Compound, Space group, System, experiment, Theory, Remark, Result
ReCr₂O₆, P4₂/mnm, "(100)-oriented surface, film thickness 6.7 Å", -, hybrid DFT (HSE06), -, largest local magnetic moment (spin contribution) 2.582 Bohr magnetons
Ti₃SiC, Cmcm, "titanium-site manganese (14-fold site), site fraction 1/18", -, N12, doubtful: it includes the strain energy of another functional's geometry, substitution energy 1.1 eV
InGa₃Al₄Sb₄As₄, P1, -, -, PET-OMAD-S (machine-learned potential), -, compression modulus 55 GPa
CaLa₂Zn, P4/mmm, "neutral interstitial nitrogen, 32-atom supercell", -, optPBE-vdW, -, N(E) within ~0.4 eV of EF 1.197 states/eV per atom
α-As2Te3, C2/m, "Al substituting for As (3-fold site), 1 in 12", "undoped As2Te3 (monoclinic, C2/m): band gap 1.0 eV (0 K)", evGW@r2SCAN, "doubtful: the step to a band edge, which was taken from another method's bands, may not hold here", calculated largest energy gap near the Fermi level 0.825 eV; calculated occupied-unoccupied gap 0.825 eV
ZrMnPt₂, I4/mmm, "(100)-oriented surface, film thickness 6.0 Å", -, PBEsol+DMFT, -, largest paramagnetic-state d-shell local moment at long times 4.068 Bohr magnetons; largest instantaneous d-shell moment m_inst 4.127 Bohr magnetons
TiFe₄Zn, F4̄3m, "zinc-site gallium, site fraction 1/4", -, DFT (r2SCAN), doubtful, N(E) within ~0.4 eV of EF 0.752 states/eV per atom; spin polarization around the Fermi energy -36.28 %; total spin moment per cell 28.73 Bohr magnetons; largest local magnetic moment (spin contribution) 2.336 Bohr magnetons
Nb₃WC₄, R3̄m, -, -, BEEF-vdW, -, N(E) within ~0.4 eV of EF 0.392 states/eV per atom
Co₂BiO₆, P3̄1m, "(112̄0)-oriented surface, film thickness 4.9 Å", -, hybrid DFT (HSE06), -, ionization potential (IP) 7.4 eV
Rb₂HOCl, P2₁/m, "(100)-oriented surface, film thickness 12.5 Å", -, sX-LDA, -, electron affinity (EA) 1.1 eV
Ta, Im-3m, "Y substituting for Ta, 1 in 32", -, DFT (PBEsol), -, N(E) within ~0.4 eV of EF 1.293 states/eV per atom
Mg₂ZrTi, P4mm, "(110)-oriented surface, film thickness 6.3 Å", -, WC, -, N(E) within ~0.2 eV of EF 1.438 states/eV per atom
Ag₂RuBr₆, R3̄, "sheet, 1L", -, HISS, -, largest local magnetic moment (spin contribution) 1.806 Bohr magnetons
TiRu₃RhAl₃, P4mm, "titanium-site hafnium, site fraction 1/4", -, DFT (PBEsol), -, N(E) within ~0.4 eV of EF 0.545 states/eV per atom
C2N2H5Cl, Cmc21, "sheet, 2 layers", -, HISS, doubtful, electron affinity (EA) 2.4 eV
ZrNbW₂N₄, P6̄m2, "(112̄0)-oriented surface, film thickness 5.9 Å", -, DFT (PBEsol), -, E_surf 2.2 J/m2
GeSi₁₁, P31m, "neutral silicon monovacancy (site 1 of 5), 36-atom host supercell, Ge-rich regime", -, hybrid DFT (HSE06), doubtful: it includes the strain energy of another functional's geometry, formation energy 4.3 eV
USeTe, Pnma, "(110) surface, 3.7 Å film", -, DFT (PBEsol), doubtful: the gap is so narrow that the bands may be crossed or inverted, calculated VBM–CBM gap 0.1 eV
SO3, P21/c, "Se substituting for S, 1 in 8", -, HSE06+D3(BJ), doubtful: it includes the strain energy of another functional's geometry, substitution energy 3.5 eV
Zr₃Pd₂Zn, P4mm, "neutral palladium monovacancy (14-fold site), 24-atom supercell", -, r2SCAN+SOC, -, N(E) within ~0.4 eV of EF 0.778 states/eV per atom
Pb₂Sn₂S₃Se, R3̄m, "(101̄0)-oriented surface, film thickness 3.6 Å", -, hybrid DFT (HSE06), -, calculated VBM–CBM gap 0.8 eV
V2FeGa, Ama2, "neutral V-on-Ga antisite, 32-atom cell", -, HSEsol, -, N(E) within ~0.4 eV of EF 0.471 states/eV per atom
TiTaSi, P4/nmm, "(100)-oriented surface, film thickness 10.7 Å", -, DFT (LDA), -, N(E) within ~0.2 eV of EF 0.840 states/eV per atom
Ag₆InSb, P4/mmm, "silver-site lithium (next to 8 Ag, 2 In and 2 Sb), site fraction 1/24", -, HISS, -, N(E) within ~0.4 eV of EF 0.220 states/eV per atom
InAl₃P₂Sb₂, P3m1, "(112̄0)-oriented surface, film thickness 4.2 Å", -, DFT (r2SCAN), -, ionization potential (IP) 5.7 eV
ilmenite NiTiO3, R-3, -, "ordered moment 2.25 μB (powder, for Ni, neutron diffraction)", DD-r2SCANH, not the ground state, calculated largest energy gap near the Fermi level 3.613 eV; calculated occupied-unoccupied gap 3.613 eV; largest local magnetic moment (spin contribution) 1.704 Bohr magnetons
TaSn3S4Se4, P2/m, "neutral Se vacancy (next to 1 Sn and 2 Ta), 24-atom cell, from the pure elements", -, HSE06+D3(BJ), doubtful: it includes the strain energy of another functional's geometry, formation energy 2.0 eV
TiPtSe₄, -, "titanium-site tantalum in a sheet, site fraction 1/6", -, DFT (PBEsol), -, substitution energy 1.2 eV
Sr₂CaAg₆, P6/mmm, -, -, AM05, doubtful: it includes the strain energy of another functional's geometry, ΔEf -0.2 eV per atom
Cs₂LiAlH₆, Fm3̄m, -, -, DFT (PBEsol), -, ρ 3.543 g/cm^3; average nearest-neighbor distance 2.090 Å; lattice constant a 8.307 Å; average distance between Cs and its 12 nearest neighbours 2.949 Å
LuH2Br, R-3m, "sheet, 2 layers", -, HSE06+D3, -, calculated Eg^dir 2.795 eV
Sc₄InGaN₂, P6̄m2, -, -, SevenNet-l3i5 (machine-learned potential), -, Voigt–Reuss–Hill shear modulus 50.10 GPa; modulus of elasticity (Hill average) 129.9 GPa; elastic modulus C11 170.2 GPa; elastic modulus C12 82.95 GPa; elastic modulus C13 70.54 GPa; elastic modulus C33 167.6 GPa